{"compound": "θ-tantalum mononitride(11-20) surface", "space_group": "P-6m2, no. 187", "system": "8.8 Å thick layer", "method": "GGA-PBEsol", "mean nearest-neighbor separation [angstrom]": 2.144, "slab thickness between the outermost nuclei [angstrom]": 7.138, "minimum nearest-neighbour distance [angstrom]": 2.051}
{"compound": "rock-salt silver(I) chloride", "method": "PET-OMAD-S (machine-learned potential)", "atomic volume [A^3/atom]": 20.2, "experiment": "volume 21.33 Å³/atom (diffraction)"}
{"compound": "NbTaAs2P2", "space_group": "Cm, no. 8", "method": "PET-OMat-S (machine-learned potential)", "formation energy [eV per atom]": -0.52}
{"compound": "NaO4I", "space_group": "C2/c, no. 15", "system": "N_O, 1 in every 16 substituted", "method": "r²SCAN", "remark": "doubtful", "maximum atom-resolved spin moment [Bohr magnetons]": 0.599}
{"compound": "Bi3SbSeTe5", "space_group": "Cm", "system": "sheet, 1 layer", "method": "r²SCAN+rVV10", "remark": "doubtful", "m_h* (harmonic average over directions) [m0]": 0.366}
{"compound": "AlIn2NSb2", "space_group": "I-4m2, no. 119", "method": "GGA-PBEsol", "computed E_gap [eV]": 0.00}
{"compound": "Zn3Mg2SeTe4", "space_group": "Cm, no. 8", "system": "V_Mg^{0} (next to 4 Te), 30 atoms per supercell", "method": "GGA-PBE", "remark": "doubtful", "total magnetization of the cell [Bohr magnetons]": 0.240, "maximum atom-resolved spin moment [Bohr magnetons]": 0.050}
{"compound": "β-tin(IV) nitride(0001) surface", "system": "8.6 Å thick layer", "method": "GGA-PBEsol", "mean nearest-neighbor separation [angstrom]": 2.011, "slab thickness between the outermost nuclei [angstrom]": 7.633, "minimum nearest-neighbour distance [angstrom]": 1.955}
{"compound": "C", "space_group": "R-3m", "system": "sheet, 3 layers", "method": "DFT-LDA", "vacuum work function [eV]": 4.52, "experiment": "C (P63/mmc): work function 4.8 eV (film, 7 layers, Kelvin probe force microscopy in ultra-high vacuum)"}
{"compound": "β-tin-type indium(III) antimonide", "space_group": "I-4m2, no. 119", "method": "GGA-PBE", "atomic volume [A^3/atom]": 28.3, "experiment": "InSb (F-43m): volume 33.85 Å³/atom (diffraction)"}
{"compound": "Al4TaTi(010) surface", "space_group": "Amm2, no. 38", "system": "3.9 Å thick layer", "method": "GGA-PBE", "computed E_gap [eV]": 0.00}
{"compound": "LiTaO3 (lithium tantalate)", "space_group": "Cmcm, no. 63", "system": "(010)-oriented surface, 3.8 Å thick layer", "method": "GGA-PBEsol", "vacuum work function [eV]": 5.58}
{"compound": "Au2S3 (digold trisulfide)", "space_group": "Fdd2, no. 43", "system": "(010)-oriented surface, 3.5 Å thick layer", "method": "GGA-PBEsol", "mean nearest-neighbor separation [angstrom]": 2.193, "slab thickness between the outermost nuclei [angstrom]": 2.103, "minimum nearest-neighbour distance [angstrom]": 2.098}
{"compound": "NbWSi4", "space_group": "C2/m", "system": "(100) surface, 12.1 Å film", "method": "rSCAN", "vacuum work function [eV]": 4.40}
{"compound": "GeC (germanium carbide)", "space_group": "R3m, no. 160", "system": "V_Ge^{0} (site 4 of 5), 30 atoms per supercell", "method": "rSCAN", "remark": "doubtful: the moment doesn't fit the electron count, so bands are partly filled on this k-mesh", "total magnetization of the cell [Bohr magnetons]": 3.758, "maximum atom-resolved spin moment [Bohr magnetons]": 0.483}
{"compound": "Al3GaPSb3(010) surface", "space_group": "Cm, no. 8", "system": "8.5 Å thick layer", "method": "HSE", "valence band maximum below the vacuum level [eV]": 5.36}
{"compound": "InAs (indium(III) arsenide)", "space_group": "I-4m2, no. 119", "system": "S_As, -3% biaxial strain in the (001) plane, 1/16 doping", "method": "r²SCAN", "computed gap between the highest occupied and lowest unoccupied levels [eV]": 0.000}
{"compound": "LiNH2O3", "space_group": "P2_1/c, no. 14", "system": "isolated sheet, 2 layers thick", "method": "rev-vdW-DF2", "remark": "doubtful", "electron effective mass [m0]": 5.72}
{"compound": "GaAl4As5", "space_group": "I-4", "system": "(100) surface, 18.0 Å film", "method": "r²SCAN", "conduction band minimum below the vacuum level [eV]": 4.33}
{"compound": "hexagonal lanthanum(III) oxide(0001) surface", "system": "18.1 Å thick layer", "method": "PBE+D3", "conduction band minimum below the vacuum level [eV]": 1.48, "experiment": "La2O3 (P-3m1): electron affinity 1.9 eV"}
{"compound": "SnPb3Ca2Sb2", "space_group": "P-4m2, no. 115", "method": "GGA-PBE", "theoretical density [g cm⁻³]": 7.556, "mean nearest-neighbor separation [angstrom]": 3.422, "lattice parameter along the a axis [angstrom]": 4.950, "lattice constant c [angstrom]": 9.543, "mean Sn–neighbor distance (12 nearest neighbors) [angstrom]": 3.442, "mean Sb–neighbor distance (12 nearest neighbors) [angstrom]": 3.459}
{"compound": "VNbO5", "space_group": "P1, no. 1", "system": "v_O^{0} (next to 2 Nb and 1 V), 28-atom cell, μ_i = μ_i(pure element)", "method": "revPBE", "remark": "doubtful: it includes the strain energy of another functional's geometry", "ΔE_f [eV]": 2.62}
{"compound": "NiPtSi2(100) surface", "space_group": "Pmn2_1, no. 31", "system": "3.5 Å thick layer", "method": "r²SCAN", "remark": "doubtful: it includes the strain energy of another functional's geometry", "surface energy γ [J/m²]": 1.74}
{"compound": "B2S2Te", "space_group": "I4_1md, no. 109", "system": "Sb_S, 1 in every 12 substituted", "method": "LAK", "remark": "doubtful", "total magnetization of the cell [Bohr magnetons]": 0.333, "maximum atom-resolved spin moment [Bohr magnetons]": 0.062}
{"compound": "Cd4Zn4S4Se3Te", "space_group": "Pm, no. 6", "method": "HSE06+D3(BJ)", "computed E_gap [eV]": 1.37}
{"compound": "wurtzite zinc(II) sulfide(11-20) surface", "space_group": "P6_3mc, no. 186", "system": "5.8 Å thick layer", "method": "HSE06@PBE", "computed min. direct gap [eV]": 3.839, "experiment": "bulk ZnS (2H, P63mc): band gap 3.91 eV (2 K, gap at Gamma)"}
{"compound": "GeSi2O6", "space_group": "C2, no. 5", "system": "N_O (site 2 of 3), 4.17% N-doped", "method": "HSE06@PBE", "remark": "doubtful", "computed largest spacing between adjacent energy levels near the Fermi level [eV]": 3.103}
{"compound": "SrLaGaO4 (strontium lanthanum gallate)", "space_group": "I4mm, no. 107", "system": "V_Ga^{0}, 35-atom cell, μ_i = μ_i(pure element)", "method": "WC", "remark": "doubtful: it includes the strain energy of another functional's geometry", "ΔE_f [eV]": 8.48}
{"compound": "SnMg", "system": "slab model of the (100) surface, ~11 Å thick, indexed on the ordered crystal's axes, outermost Mg replaced by Cd", "method": "PBEsol+D3(BJ)", "remark": "doubtful", "density of states N(E) averaged over approximately E_F ± 0.2 eV [states/eV per atom]": 0.370}
{"compound": "NiCoSi4", "space_group": "R-3m, no. 166", "method": "PET-OMat-S (machine-learned potential)", "atomic volume [A^3/atom]": 13.0}
{"compound": "ScCu2AlO4", "space_group": "P2/m", "method": "GGA-PBE", "lattice parameter along the a axis [angstrom]": 5.349, "unit-cell edge length b [angstrom]": 3.065, "lattice constant c [angstrom]": 5.975}
{"compound": "SrFe2As2 (Sr-122)", "space_group": "I4/mmm, no. 139", "system": "(101)-oriented surface, 11.3 Å thick layer", "method": "GGA-PBEsol", "remark": "doubtful", "vacuum work function [eV]": 4.40}